crystal  space group  case  functional  result  lab value
RbNaTeI6  P312  -  HSE  calculated smallest direct gap 2.732 eV  -
AlTl<sub>2</sub>LiF<sub>6</sub>  No. 225  -  DD-RSH-CAM+SOC  calculated smallest direct gap 6.938 eV  -
MgCrO4  P21/c  -  r2SCANh+SOC  calculated smallest direct gap 4.035 eV  -
ordered Mg<sub>0.5</sub>Zn<sub>0.5</sub>S<sub>0.5</sub>Se<sub>0.5</sub>  No. 160  -2.4% biaxial (10-10) strain at constant perpendicular cell length  HSE  calculated smallest direct gap 3.202 eV  -
ordered Rb<sub>0.5</sub>Li<sub>0.5</sub>NaSe<sub>0.5</sub>S<sub>0.5</sub>  No. 44  -  HSE  calculated smallest direct gap 2.729 eV; hole mass (harmonic mean over directions) 0.880 m_e  -
ordered Mg<sub>0.8</sub>Zn<sub>0.2</sub>O  No. 139  pressure: 9 GPa  HSE  calculated smallest direct gap 5.941 eV  -
SrSnSSe  Pmm2  -  HSE  calculated smallest direct gap 0.653 eV  -
Al<sub>2</sub>InNP<sub>2</sub>  No. 44  pressure: 2 GPa  HSE  calculated smallest direct gap 1.857 eV  -
SrTeF6  Fm-3m  on the lattice of CaTeF6  HSE  calculated smallest direct gap 5.655 eV  -
Bi<sub>2</sub>S<sub>3</sub>  No. 167  -  r²SCAN  calculated smallest direct gap 1.611 eV  Bi2S3 (Pnma): smallest direct gap 1.7 eV (electrodeposited film)
V<sub>2</sub>SnSrO<sub>8</sub>  No. 164  biaxial ε<sub>∥</sub> = -3%, (11-20) plane  DD-RSH-CAM  calculated smallest direct gap 6.963 eV  -
AlGa<sub>2</sub>NP<sub>2</sub>  No. 44  pressure: 2 GPa  r2SCANh  calculated smallest direct gap 1.287 eV  -
monoclinic Cu2SiS3  Cc  -  HSEsol+SOC  calculated smallest direct gap 2.566 eV  band gap 2.56 eV (powder)
elpasolite GaKRb<sub>2</sub>F<sub>6</sub>  No. 225  -  DD-r2SCANH  calculated smallest direct gap 11.93 eV  -
Ga<sub>2</sub>Fr<sub>2</sub>As<sub>2</sub>O  No. 12  -  AM05  calculated smallest direct gap 0.927 eV  -
ordered LiMg<sub>0.5</sub>Hg<sub>0.5</sub>N  No. 160  -  HSE  calculated smallest direct gap 0.350 eV  -
ordered Sn<sub>0.4</sub>Ge<sub>0.6</sub>S<sub>0.4</sub>Te<sub>0.6</sub>  No. 8  -  r²SCAN  calculated smallest direct gap 0.692 eV  -
ordered Ca<sub>2</sub>ZnSb<sub>0.5</sub>As<sub>0.5</sub>Bi  No. 8  -  evGW0@r2SCAN  calculated smallest direct gap 0.896 eV  -
RbKMgH4  I4mm  at 20 GPa  PBEsol+D4  calculated smallest direct gap 3.512 eV  -
Cd5MgSSe5  R3  -  r2SCAN0  calculated smallest direct gap 2.991 eV  -
Al<sub>3</sub>P<sub>2</sub>As  No. 156  +0.75% uniaxial deformation along [1-100]  r2SCANh  calculated smallest direct gap 3.403 eV  -
ordered Sn<sub>0.8</sub>Ge<sub>0.2</sub>Te  No. 79  -  DFT-LDA  calculated smallest direct gap 0.570 eV  -
ordered CdS<sub>0.5</sub>Se<sub>0.5</sub>  No. 160  +3% biaxial (0001) strain at constant perpendicular cell length  optB86b-vdW  calculated smallest direct gap 0.501 eV  -
baddeleyite-type NbNO  -  biaxial ε<sub>∥</sub> = +0.5%, (010) plane  OFR2  calculated smallest direct gap 1.874 eV  NbNO (P21/c): optical gap 2.1 eV (at an unstated temperature, on a film)
Hf<sub>3</sub>Ca<sub>2</sub>O<sub>8</sub>  No. 12  strained +1.5% in shear between [100] and [010]  TPSSh  calculated smallest direct gap 5.410 eV  -
CsNbI6  R-3m  -  DFT-LDA  calculated smallest direct gap 0.558 eV  -
TiHf<sub>2</sub>GeO<sub>8</sub>  No. 21  in the Hf<sub>2</sub>SnGeO<sub>8</sub> lattice  GW (G₀W₀@PBEsol)  calculated smallest direct gap 4.834 eV  -
Sn2TiS2Se4  P-3m1  +3% biaxial strain in the (0001) plane  HSE06+D3(BJ)  calculated smallest direct gap 0.718 eV; energy relative to the unstrained cell 17.91 meV/atom; mean in-plane stress, positive in tension 4.168 GPa  -
SnPb<sub>2</sub>CaTe<sub>4</sub>  No. 123  in the SrPb<sub>2</sub>SnTe<sub>4</sub> lattice  GW (G₀W₀@r2SCAN)  calculated smallest direct gap 0.938 eV  -
ordered Sr<sub>0.5</sub>Ca<sub>0.5</sub>Se<sub>2</sub>  No. 13  -  HSE  calculated smallest direct gap 2.242 eV  -
SnPb<sub>3</sub>STe<sub>3</sub>  No. 160  -2% uniaxial deformation along [0001]  HSE  calculated smallest direct gap 0.751 eV; energy relative to the unstrained cell 1.389 meV/atom; uniaxial stress, positive in tension -0.768 GPa  -
BaNiO3  P63mc  -  GGA-PBEsol  calculated smallest direct gap 1.193 eV  -